## BaCu₂Al₃ (P6/mmm, No. 191)
r²SCAN results
volume: 19.2 Å³/atom

## LiLaTiO4 (P4/nmm)
N12 results
volume: 12.0 Å³/atom
experimental value: volume 12.28 Å³/atom (diffraction)

## orthorhombic CsPbBr₃, uniaxial strain ε = +0.8% along [001]
vdW-DF3-opt2 results
volume: 37.0 Å³/atom
experimental value: unstrained CsPbBr3 (Pnma): volume 39.66 Å³/atom (293 K, diffraction)

## HfCdGa2 (C2/m)
GGA-PBEsol results
volume: 17.6 Å³/atom

## KInS₂ (I4̄m2, No. 119)
TPSS results
volume: 26.8 Å³/atom
experimental value: KInS2 (C2/c): volume 27.91 Å³/atom (diffraction)

## NOClF₄ (I4cm, No. 108), at p = 1.5 GPa
PET-OMAD-S+D3(BJ) (machine-learned potential) results
volume: 13.2 Å³/atom

## MoZr₃Nb₂N₆ (P6̄m2, No. 187)
GGA-PBEsol results
volume: 10.9 Å³/atom

## CaMg3H4N4 (P2)
r²SCAN results
volume: 10.5 Å³/atom

## MgCdZn₃Te₅ (R3m, No. 160)
r²SCAN results
volume: 30.9 Å³/atom

## Ba2Zn4AlGaCd2 (Amm2)
r²SCAN results
volume: 23.7 Å³/atom

## smithsonite (ZnCO₃), at p = 1.5 GPa
DFT-LDA results
volume: 8.9 Å³/atom
experimental value: ZnCO3 (R-3c) at ambient pressure: volume 9.39 Å³/atom (diffraction)

## Y₆Co₄NiPd (I4/mmm, No. 139), uniaxial strain ε = -1.2% along [100]
r²SCAN results
volume: 19.6 Å³/atom

## Hg₅S₂Te₃ (Imm2, No. 44)
N12 results
volume: 31.2 Å³/atom

## MgIr₃ (Imm2, No. 44), under biaxial strain of -2.25% in the (001) plane
DFT-LDA results
volume: 13.6 Å³/atom

## Ta₄FeCo (I422, No. 97)
HSE results
volume: 15.3 Å³/atom

## SrFeIrSe₆ (P312, No. 149)
HSE results
remark: doubtful
volume: 23.9 Å³/atom

## TiSnSeTe₃ (P3m1, No. 156)
rVV10 results
volume: 29.0 Å³/atom

## SrCaI₄ (P2/m, No. 10)
HSE06+D3 results
volume: 44.8 Å³/atom

## TeSe₂ (R3̄m, No. 166), uniaxial strain ε = +1% along [11̄00]
HSE06+D3 results
volume: 28.3 Å³/atom

## ZnWO4 (P2/c), -2% uniaxial strain along [010]
AM05 results
volume: 10.9 Å³/atom
experimental value: unstrained ZnWO4 (P2/c): volume 11.03 Å³/atom (diffraction)

## NiCu₃Al₄ (P4/mmm, No. 123)
HSE results
volume: 12.8 Å³/atom

## CuAlCOCl₄ (P1̄, No. 2)
HSE06+D3(BJ) results
volume: 23.0 Å³/atom
experimental value: volume 24.41 Å³/atom (298 K, diffraction)

## MoPt₂ (Immm, No. 71), uniaxial strain ε = -2% along [010]
r2SCAN+SOC results
volume: 15.0 Å³/atom
experimental value: unstrained MoPt2 (Immm): volume 15.06 Å³/atom (diffraction)

## Y3Sb2Te (P-3m1)
r2SCAN+SOC results
volume: 29.8 Å³/atom